Simulation summary

Compound & Space group & Case & Theory & Remark & Result & experiment \\
\hline
Y2CF2 & P-3m1 & - & r²SCAN & - & cell parameter a 3.664 angstrom; c 6.322 angstrom; density ρ 5.146 g/cm^3; average nearest-neighbour interatomic distance 2.408 angstrom & a = 3.665, c = 6.297 Å (300 K, powder XRD) \\
Sn2Pb3Si3 & Cmm2 & under biaxial strain of -0.5% in the (001) plane & r²SCAN & - & cell parameter a 8.732 angstrom; lattice parameter b 8.825 angstrom; c 6.396 angstrom; density ρ 6.356 g/cm^3; average nearest-neighbour interatomic distance 2.592 angstrom; shortest center-to-vertex distance in the Si coordination polyhedron 2.441 angstrom & - \\
Zr2SnPtSe8 & P3m1 & under biaxial strain of +3% in the (0001) plane & r2SCAN+D3(BJ) & - & cell parameter a 3.887 angstrom; c 23.31 angstrom; density ρ 6.141 g/cm^3; average nearest-neighbour interatomic distance 2.676 angstrom; shortest center-to-vertex distance in the Se coordination polyhedron 2.551 angstrom; maximum first-shell Se–neighbour separation r_max 2.731 angstrom & - \\
TaRuNiCu & Pmmm & - & r²SCAN & - & cell parameter a 3.501 angstrom; lattice parameter b 3.789 angstrom; c 3.974 angstrom; density ρ 12.73 g/cm^3; average nearest-neighbour interatomic distance 2.579 angstrom & - \\
Pd2In3 & P-3m1 & uniaxial [11-20] strain of -2% & r²SCAN & doubtful: the k-mesh, or the interpolation on it, may be too coarse & cell parameter a 4.557 angstrom; c 5.600 angstrom & unstrained Pd2In3 (D5_13 type, P-3m1): a = 4.53, c = 5.5 Å \\
zirconium trisulphide & P21/m & uniaxial [100] strain of +0.75% & r2SCAN+D3(BJ) & - & cell parameter a 5.173 angstrom; lattice parameter b 3.630 angstrom; c 8.972 angstrom; density ρ 3.725 g/cm^3; average nearest-neighbour interatomic distance 2.331 angstrom; shortest center-to-vertex distance in the Zr coordination polyhedron 2.603 angstrom & ZrS3 (P21/m): a = 5.111, b = 3.618, c = 8.973 Å (powder XRD at room temperature, on the paper's own axes); unstrained ZrS3 (monoclinic, P21/m): density = 3.66 g/cm³ (298 K) \\
SrPtO3 & Imma & -2% biaxial strain in the (100) plane & HSE06 & - & cell parameter a 5.587 angstrom; lattice parameter b 7.705 angstrom; c 5.586 angstrom; density ρ 9.134 g/cm^3; average nearest-neighbour interatomic distance 2.071 angstrom; shortest center-to-vertex distance in the Pt coordination polyhedron 1.990 angstrom & - \\
MnAlF5 & Immm & under biaxial strain of +1.6% in the (100) plane & HSE06 & - & cell parameter a 3.573 angstrom; lattice parameter b 6.407 angstrom; c 7.715 angstrom; density ρ 3.327 g/cm^3; average nearest-neighbour interatomic distance 1.845 angstrom; shortest center-to-vertex distance in the F coordination polyhedron 1.786 angstrom & unstrained MnAlF5 (Ama2): density = 3.52 g/cm³ (pycnometry) \\
A15 Mo3Ir & - & uniaxial [111] strain of -1% & r²SCAN & - & cell parameter a 4.962 angstrom; density ρ 13.05 g/cm^3; average nearest-neighbour interatomic distance 2.552 angstrom; shortest center-to-vertex distance in the Ir coordination polyhedron 2.766 angstrom; maximum first-shell Ir–neighbour separation r_max 2.782 angstrom; mean lateral strain ε_lat 0.358 % & unstrained Mo3Ir (A15, Pm-3n): a = 4.97 Å \\
FeB & Cmcm & +1.2% biaxial strain in the (001) plane & r²SCAN & - & cell parameter a 2.941 angstrom; lattice parameter b 7.685 angstrom; c 2.901 angstrom; density ρ 6.752 g/cm^3; average nearest-neighbour interatomic distance 1.963 angstrom; shortest center-to-vertex distance in the Fe coordination polyhedron 2.154 angstrom & FeB (Cmcm): a = 2.951, b = 7.564, c = 2.953 Å (powder, X-ray diffraction, on the paper's own axes); unstrained FeB (orthorhombic, Pnma): density = 6.7 g/cm³ \\
TiMnRhSn & F-43m & - & r²SCAN & - & cell parameter a 6.173 angstrom; density ρ 9.160 g/cm^3; average nearest-neighbour interatomic distance 2.673 angstrom; average distance between Rh and its 8 nearest neighbours 2.673 angstrom & - \\
MgLa2TiO6 & R-3 & - & HSE06 & - & cell parameter a 5.579 angstrom; c 13.43 angstrom; density ρ 6.139 g/cm^3; average nearest-neighbour interatomic distance 2.047 angstrom & - \\